First-principles data

With PBEsol, we obtain for a neutral native oxygen interstitial in ordered Cd$_{0.5}$Zn$_{0.5}$O [R3m, #160] (28-atom supercell, elemental reference states) an energy of formation of 0.94 eV.
With PBEsol+D3, we obtain for Cd6SeS5 [P31m] a V/N of 24.7 A^3/atom.
With PBE, we obtain for ZrSi$_2$ (001) [Cmcm, #63] (slab thickness = 7.3 Å) (remark: doubtful: it includes the strain energy of another functional's geometry) a surface energy of 1.56 J/m2.
With r²SCAN, we obtain for ordered In$_{0.5}$Al$_{0.5}$N [R$\bar{3}$m, #166] a theoretical bandgap energy of 2.49 eV. Experimentally, In0.5Al0.5N (alloy, wurtzite, P63mc) has an optical gap of 2.56 eV (film, sputtered on sapphire, degenerate n-type 10^20-10^21 cm-3, Burstein-Moss shifted).
Calculations on a nanosheet of gamma-InSe (2 layers thick) with LDA yield a CBM depth below vacuum of 4.70 eV. Experimentally, InSe (layered, R3m) has an electron affinity of 4.45 eV (few layers).
Calculations on Ge$_2$PbC$_3$ [P3m1, #156] with rev-vdW-DF2 yield a V/N of 14.5 A^3/atom.
With SevenNet-l3i5 (machine-learned potential), we obtain for NaCl-type TlBr (001) (slab thickness = 16.9 Å) a surface energy of 0.06 J/m2.
With CHGNet 0.3.0 (machine-learned potential), we obtain for ordered InSb$_{0.5}$As$_{0.5}$ [P$\bar{4}$m2, #115] a V/N of 32.8 A^3/atom.
With PET-OMAD-S (machine-learned potential), we obtain for the (100) surface of YSc5N6 [C2/m] (14.6 Å film) a surface energy of 2.90 J/m2.
With rev-vdW-DF2, we obtain for MnP-type PtSi (001) (slab thickness = 5.9 Å) an electronic DOS in a window of about ±0.2 eV centered on the Fermi energy of 0.532 states/eV per atom.
Calculations on the (11-20) surface of InGaAs2 [P3m1] (4.1 Å film) with LDA (remark: doubtful: it includes the strain energy of another functional's geometry) yield a surface energy of 0.53 J/m2.
With MACE-MPA-0 (machine-learned potential), we obtain for a phosphorus atom occupying a germanium lattice site (site 4 of 4) in Ge$_2$Si$_5$ [Imm2, #44] (sublattice concentration 1/8) a substitution energy of -0.18 eV.
Calculations on BaGe$_5$ (110) [Imma, #74] (slab thickness = 6.3 Å) with SevenNet-0 (machine-learned potential) yield a surface energy of 0.30 J/m2.
With SCAN, we obtain for a hafnium atom occupying a tantalum lattice site in TaNb$_2$WRu$_2$ [P4mm, #99] (sublattice concentration 1/4) an electronic DOS in a window of about ±0.4 eV centered on the Fermi energy of 0.771 states/eV per atom.
With PBEsol, we obtain for In (110) [Im$\bar{3}$m, #229] (slab thickness = 13.1 Å) a surface energy of 0.46 J/m2. In the lab, In (I4/mmm) shows a mean surface energy of 0.63 J/m² (generally measured just below the melting point).
Calculations on a tantalum atom occupying a tungsten lattice site in WO$_3$ [P4/nmm, #129] (-1% biaxial strain in the (001) plane, 1/8 doping) with PET-OMAD-S (machine-learned potential) yield a substitution energy of -0.78 eV.